crystal; space group; case; experiment; theory; remark; result
In3AlAs3Sb; Pmm2; -; -; PBEsol; -; "lattice parameter along the a axis 4.326 angstrom; unit-cell parameter b 8.608 angstrom; c-axis length 6.098 angstrom; volumetric mass density 5.250 g/cm³; ⟨dNN⟩ 2.574 angstrom"
In3Sn; Cmmm; (010) in-plane biaxial strain of -1.5%; -; PBE; -; cell volume per atom 27 Å³ per atom
Si3CGe2; P3m1; +2.25% biaxial strain in the (0001) plane, other dimensions held; -; LDA; doubtful; density of states within about 0.2 eV of the Fermi energy 0.107 states/eV per atom
In2PAs; P-4m2; at 1 GPa; -; GFN1-xTB (tight binding); -; cell volume per atom 27 Å³ per atom
OsO3; Pm-3m; -; -; r2SCAN; -; bulk modulus 249 GPa
cesium hexafluorostannate(IV); Fm-3m; -; -; PBEsol; -; static εr 7
KLaHfNbO6; F-43m; at 2.5 GPa; -; PBEsol; -; density of states within about 0.2 eV of the Fermi energy 0.245 states/eV per atom
wurtzite boron monophosphide; -; -; BP (F-43m): volume 11.77 Å³/atom (diffraction); LDA; -; cell volume per atom 11 Å³ per atom
B3 magnesium selenide; -; -; -; WC; -; cell volume per atom 26 Å³ per atom
cupric fluoride; -; 2D slab, both in-plane lattice constants changed by +1.2%; -; r2SCAN; -; "⟨dNN⟩ 1.912 angstrom; thickness between the outermost atoms 1.847 angstrom; d_min(F–first shell) 1.912 angstrom; longest F–X distance (X = first-shell neighbor) 1.923 angstrom"
Fe2Co3Pt3; P-4m2; -; -; PBEsol; -; "density of states within about 0.2 eV of the Fermi energy 0.842 states/eV per atom; degree of spin polarisation around EF -43.01 %; maximum local spin moment 2.955 μ_B"
Fe6CoPt; P4/mmm; -; -; PET-OMat-S (machine-learned potential); -; bulk modulus 165 GPa
La2ScIn9; P-3m1; (0001) in-plane biaxial strain of +2%; -; PBEsol; -; "lattice parameter along the a axis 6.683 angstrom; c-axis length 7.892 angstrom; volumetric mass density 7.377 g/cm³; ⟨dNN⟩ 3.193 angstrom; d_min(In–first shell) 3.156 angstrom; longest In–X distance (X = first-shell neighbor) 3.429 angstrom"
half-Heusler NbCoSb; -; +2.4% equibiaxial strain in (001), other strain components zero; -; r2SCAN; -; "average electron speed at the Fermi level 2.074 10⁵ m/s; E_strained − E_unstrained 22.60 meV atom⁻¹; mean in-plane normal stress in the tension-positive convention 8.298 GPa"
CoC2N2S2; -; sheet, +1% biaxial strain in its plane; -; LDA; -; "⟨dNN⟩ 1.399 angstrom; thickness between the outermost atoms 2.787 angstrom; d_min(N–first shell) 1.176 angstrom; longest N–X distance (X = first-shell neighbor) 1.176 angstrom"
high quartz (silicon dioxide); -; (0001) in-plane biaxial strain of +3%; unstrained SiO2 (amorphous, fused silica): band gap 8.7 eV; PBE0@PBE; -; computed band-gap energy 8.1 eV
perovskite potassium trifluorozincate; -; +1% uniaxial deformation along [001]; -; PBEsol; -; computed Eg^dir 5.404 eV
AuGa2; Fm-3m; -; volume 18.57 Å³/atom (diffraction); SevenNet-l3i5 (machine-learned potential); -; cell volume per atom 20 Å³ per atom
ordered Hf0.75Zr0.25O2; Pmm2; at a pressure of 6 GPa; -; PBEsol; -; lowest optical phonon frequency at Γ (imaginary shown as negative) 88.09 cm^-1
ordered Hf0.5Ti0.5VO4; Pm; (010) in-plane biaxial strain of +0.8%; -; PBE; -; maximum local spin moment 1.022 μ_B
PtNi3Ge2Si2; Pm; -1.5% uniaxial strain along [001]; -; PET-OMat-S (machine-learned potential); -; "E_strained − E_unstrained 0.811 meV atom⁻¹; tension-positive uniaxial stress -1.325 GPa"
FeCoPtNi5; P4/mmm; -1.2% uniaxial deformation along [110]; -; PET-OMat-S (machine-learned potential); -; "E_strained − E_unstrained 1.387 meV atom⁻¹; tension-positive uniaxial stress -3.264 GPa"
alpha-manganese monoarsenide; -; -; a = 3.72, c = 5.7 Å (B8, approximate composition), density 6.17 g/cm³ (powder, 293 K); PBE; -; "lattice parameter along the a axis 3.668 angstrom; c-axis length 5.504 angstrom; volumetric mass density 6.724 g/cm³; ⟨dNN⟩ 2.526 angstrom"
LiAlSn2O6; P4/mmm; -; -; PBEsol; -; E_form -1.4 eV per atom
ordered GaAs0.75Sb0.25; Cm; (001) in-plane biaxial strain of +1%; -; PBEsol; -; "lattice parameter along the a axis 13.68 angstrom; unit-cell parameter b 4.129 angstrom; c-axis length 7.033 angstrom; volumetric mass density 5.321 g/cm³; ⟨dNN⟩ 2.479 angstrom; d_min(As–first shell) 2.437 angstrom"
ordered Si0.5Ge0.5; P-3m1; -1.5% uniaxial deformation along [0001]; -; WC; -; harmonic mean of the directional hole effective masses 0.177 m₀
rock-salt AgCl; Fm-3m; -; electron mass 0.43 m_e (polaron); PBEsol+D3; -; electron effective mass m* 0.25 m₀
FeHfO3; R-3; -; -; PBE; -; "volumetric mass density 7.890 g/cm³; ⟨dNN⟩ 2.061 angstrom; lattice parameter along the a axis 5.378 angstrom; c-axis length 14.23 angstrom; average Fe-site bond length (6 nearest neighbors) 2.169 angstrom"
WPtSe2Te2; P3m1; -; -; optB88-vdW; -; density of states within about 0.2 eV of the Fermi energy 0.477 states/eV per atom
TaW2; Fmmm; -1% uniaxial strain along [100]; -; PBEsol; -; cell volume per atom 16 Å³ per atom
Hf3Si3N8; Pm; -; -; HSEsol; -; computed band-gap energy 3.3 eV
Ta2W3VC6; Cm; -3% biaxial strain in the (010) plane, other dimensions held; -; PBEsol; -; computed band-gap energy 0.0 eV